First-principles data

Experiment gives unstrained LiH (Fm-3m) a highest zone-centre phonon of 590.4 cm⁻¹ (zone-centre TO phonon). We ran r2SCAN+D4 on the lithium hydride LiH (space group R3m) (-4.5% biaxial strain parallel to (0001)) (remark: without LO-TO splitting) and found that its highest Γ-point phonon frequency is 1242 cm^-1.
We ran PET-OMat-S (machine-learned potential) on Al4In3P4As3 (space group R3m) (lattice fixed to that of In3Al4P4Sb3) (remark: without LO-TO splitting) and found that its highest Γ-point phonon frequency is 378 cm^-1.
We ran PBEsol on MgCd3Te4 (space group P3m1) (remark: without LO-TO splitting) and found that its highest Γ-point phonon frequency is 256 cm^-1.
When WNi2 (space group Immm) is calculated with PBEsol (remark: without LO-TO splitting), the highest Γ-point phonon frequency is 269 cm^-1.
When Zn2CdSeTeS (space group Cm) is calculated with HSE06 (remark: without LO-TO splitting), the highest Γ-point phonon frequency is 295 cm^-1.
When CsHHfF6 (space group P1) is calculated with HSE12 (remark: without LO-TO splitting), the highest Γ-point phonon frequency is 1733 cm^-1.
We ran r2SCAN on HfGeO4 (space group I41/a) (remark: without LO-TO splitting) and found that its highest Γ-point phonon frequency is 800 cm^-1.
We ran HSE06 on ReNi2 (space group Cmcm) (remark: without LO-TO splitting) and found that its highest Γ-point phonon frequency is 283 cm^-1.